compound	space group	theory	remark	result	measured
M'-type gadolinium tantalate	-	OFR2	-	magnetic moment per atom 1.17 μB/atom	GdTaO4 (C2/c): saturation moment per atom 1.147 μB (powder, saturating magnetisation at 2 K and 9 T)
AlZn₂Ti₃	#123	HSEsol	without LO-TO splitting	highest-frequency Γ mode without LO–TO splitting 318 cm⁻¹	-
PtBr₃I	#12	HSE06+D3(BJ)	-	orientationally averaged effective hole mass (harmonic average) 0.699 m₀	-
Pb₂CdS₃	#71	PBEsol	without LO-TO splitting	highest-frequency Γ mode without LO–TO splitting 235 cm⁻¹	-